Compound; Symmetry; System; Theory; Remark; Result; experiment
Cd4MgSeTe4; R3m; -; GGA-PBEsol; -; "hole mass (harmonic mean over directions) 0.190 m_e; shear modulus (Hill average) 13.64 GPa; Young's modulus (Hill average) 36.89 GPa; elastic constant C11 63.98 GPa; elastic constant C12 32.42 GPa"; -
Hg2Mg2STe2Se; Amm2; -; HSE; -; mean electron effective mass 0.13 electron masses; -
rhombohedral AlLaPd2; R-3m; -; r²SCAN; -; volume 20.9 Å³ per atom; -
Sc3Al2N5; R-3m; +3% biaxial strain in the (0001) plane, other dimensions held; SCAN0; -; theoretical smallest direct gap 3.996 eV; -
Rb2LiLuF6; Fm-3m; -; GGA-PBEsol; -; bulk modulus 43 GPa; -
trigonal Br6InRbSn; P312; -; vdW-DF2; doubtful; hole mass (harmonic mean over directions) 4.989 m_e; -
monoclinic InSe3Y; Cm; -; r²SCAN+D3(BJ); -; volume 28.8 Å³ per atom; -
GaAlN2; R3m; -; HSE; -; theoretical band gap 4.02 eV; -
tetragonal lanthanum tantalate; I4_1/a; at a pressure of 1.5 GPa; r²SCAN; -; volume 14.0 Å³ per atom; LaTaO4 (Cmc21) at ambient pressure: volume = 13.63 Å³/atom (diffraction)
scheelite-type BaMoO4; I41/a; +1.6% uniaxial strain along [100]; HSE; -; theoretical smallest direct gap 5.566 eV; unstrained BaMoO4 (scheelite, I41/a): optical gap = 4.5 eV (powder, ball-milled 5 h at 500 rpm, crystallite size 24 nm, UV-Vis absorption)
cubic AlCa2O6Ta; Fm-3m; constrained to the Sr2AlTaO6 lattice; HSE; -; lowest optical phonon at the zone centre (negative if imaginary) -172.5 cm⁻¹; -
trigonal AgAuCu; P3m1; -; vdW-DF-cx; -; volume 15.3 Å³ per atom; -
WRuCoIr; Pmmm; -; MS-B86bl; doubtful: it includes the strain energy of another functional's geometry; formation energy -0.15 eV per atom; -
VIrPd; P63/mmc; on the lattice of VIrCo; PBEsol+SOC; -; theoretical band gap 0.00 eV; -
hexagonal LuNaO2; P6_3/mmc; +2% uniaxial deformation along [1-100], cell otherwise fixed; GGA-PBEsol; -; "lowest optical phonon at the zone centre (negative if imaginary) 28.61 cm⁻¹; mean electronic relative permittivity 3.730; long-wavelength refractive index (mean over directions) 1.931"; -
tetragonal NbRu3Si2; P4/mmm; -; optB86b-vdW; -; volume 13.6 Å³ per atom; -
GaAl3As3Bi; R3m; -; GFN1-xTB (tight binding); -; lowest optical phonon at the zone centre (negative if imaginary) 28.11 cm⁻¹; -
tetragonal Al4FeNi3; P4/mmm; -2.4% biaxial strain parallel to (100); GGA-PBEsol; -; lowest optical phonon at the zone centre (negative if imaginary) 127.2 cm⁻¹; -
rhombohedral cadmium cyanamide; R-3m; applied [0001]–[11-20] shear of +4.5%; PET-OMat-S (machine-learned potential); without LO-TO splitting; highest zone-center phonon frequency 2026 cm⁻¹; -
tetragonal Cu4Hg; I4/m; uniaxial strain ε = +2% along [110]; PBEsol+D3; -; density of states within about 0.2 eV of the Fermi level 0.287 states/eV per atom; -
tetragonal Al3GaN2P2; I4/mmm; -; RPA@r²SCAN; -; formation energy -0.16 eV per atom; -
tetragonal Mo3Nb2Ta; P4mm; -; HSE; -; volume 16.5 Å³ per atom; -
monoclinic IrSc5; C2/m; -; PET-MAD-S 1.6 (machine-learned potential); -; bulk modulus 63 GPa; -
tetragonal AlNbZn2; P4/mmm; -; SevenNet-l3i5 (machine-learned potential); -; "elastic constant C44 62.92 GPa; Poisson's ratio (Hill average) 0.341; longitudinal speed of sound in a polycrystal 5.289 km/s; transverse speed of sound in a polycrystal 2.596 km/s; elastic Debye temperature 348.0 K"; -